| crystal | symmetry | case | functional | remark | result | lab value |
|---|---|---|---|---|---|---|
| Au2Na | Fd-3m | - | DFT-PBE | - | wavenumber of the lowest-lying optical phonon at the Brillouin zone centre (negative if imaginary) 55.82 1/cm | - |
| delafossite CuAlO2 | R-3m | -1.6% biaxial strain in the (0001) plane | DFT-PBEsol | doubtful | harmonic mean of the directional hole effective masses 1.856 m_e | unstrained CuAlO2 (delafossite 3R, R-3m): hole mass 0.6 m_e (single crystal, in the basal plane, 300 K, ARPES) |
| InGaNAs | R3m | - | DFT-PBEsol | - | V/N 19.0 Å³/atom | - |
| Hf2Zr4C3N3 | Cm | - | MACE-MPA-0 (machine-learned potential) | - | bulk modulus 268 GPa | - |
| Ce3Ga | Pm-3m | at 2 GPa | MACE-MPA-0 (machine-learned potential) | - | V/N 24.3 Å³/atom | - |
| InGaAlP3 | Imm2 | +3% biaxial strain in the (001) plane | DFT-PBEsol | - | maximum first-shell bond length around gallium 2.411 Å; strain perpendicular to the (001) plane -3.170 % | - |
| wurtzite CdSe | P63mc | - | DFT-r2SCAN | - | Debye temperature from elastic constants 180.9 K | Debye temperature 180 K |
| TaNb3 | Fm-3m | - | DFT-PBEsol | - | V/N 17.5 Å³/atom | - |
| W3MoS8 | Imm2 | - | DFT-PBE | doubtful | electron effective mass 0.56 m_e | - |
| HfTiZr2S8 | C2/m | - | DFT-PBE | - | unit-cell parameter a 12.39 Å; unit-cell edge length b 7.394 Å; cell length c 7.178 Å; density 4.043 g cm⁻³; average nearest-neighbor distance 2.500 Å; interaxial angle β in the conventional cell 123.8 degrees | - |
| BaZn2P2 | P-3m1 | - | DFT-PBEsol | - | theoretical band gap E_g 0.50 eV | - |
| Mg4GeSiO8 | P3m1 | -1.5% biaxial strain in the (0001) plane | DFT-PBE | - | V/N 10.8 Å³/atom | - |
| SrNb2C2 | P2/m | -1% biaxial strain in the (001) plane | DFT-PBEsol | - | V/N 16.8 Å³/atom | - |
| Zr2Nb3C2N3 | I4mm | +1.5% biaxial strain in the (100) plane | DFT-PBE | - | V/N 11.8 Å³/atom | - |
| Hg2SeTe | C2/m | - | DFT-PBEsol | - | ⟨d⟩ from the Hg site to its 6 NNs 2.941 Å | - |
| NaPtGe3 | I4mm | - | DFT-PBEsol | - | E_form -0.28 eV per atom | - |